When CsKH2 (space group R3m) is calculated with PBEsol, the volume is 25.7 A^3/atom. When Rh<sub>2</sub>MgCaN<sub>2</sub> (space group No. 69) is calculated with SevenNet-l3i5 (machine-learned potential), the volume is 14.5 A^3/atom. We ran PBEsol on Cu<sub>2</sub>InYO<sub>4</sub> (space group No. 166) (2 + 2 superlattice) and found that its volume is 14.3 A^3/atom. We ran HSE06 on In<sub>4</sub>PNSb<sub>2</sub> (space group No. 160) and found that its volume is 27.3 A^3/atom. We ran optB88-vdW on TiAuIn2 (space group P4/mmm) (-3.6% uniaxial strain along [001]) and found that its volume is 19.4 A^3/atom. We ran PBEsol on GaIn<sub>3</sub>Ca<sub>2</sub>Te<sub>8</sub> (space group No. 6) and found that its volume is 32.2 A^3/atom. When Pd<sub>4</sub>S (space group No. 114) (+2.4% uniaxial strain along [100]) is calculated with r2SCAN, the volume is 15.0 A^3/atom. When Au2In2BiSb (space group P-4m2) is calculated with HSE06, the volume is 25.7 A^3/atom. We ran HSE06 on GaTi<sub>3</sub>B (space group No. 221) and found that its volume is 15.0 A^3/atom. When AuPt<sub>3</sub> (space group No. 123) is calculated with rev-vdW-DF2, the volume is 15.9 A^3/atom. When ordered CuScSe0.5S0.5Te (space group C2) is calculated with HSE06, the volume is 22.2 A^3/atom. When NbLiO<sub>2</sub> (space group No. 194) is calculated with r2SCAN+D3(BJ)-ATM, the volume is 9.4 A^3/atom. Experiment gives it a volume of 9.66 Å³/atom (diffraction). We ran SCAN on Ga<sub>2</sub>AgNb (space group No. 123) and found that its volume is 15.9 A^3/atom. We ran HSE06 on Cr<sub>2</sub>CaAs<sub>2</sub> (space group No. 164) (remark: not the ground state) and found that its volume is 21.8 A^3/atom. When In<sub>3</sub>Mg (space group No. 221) is calculated with r2SCAN, the volume is 24.2 A^3/atom. We ran r2SCAN on ordered Ge<sub>0.125</sub>Si<sub>0.875</sub> (space group No. 8) (-1.6% biaxial strain in the (001) plane) and found that its volume is 20.0 A^3/atom.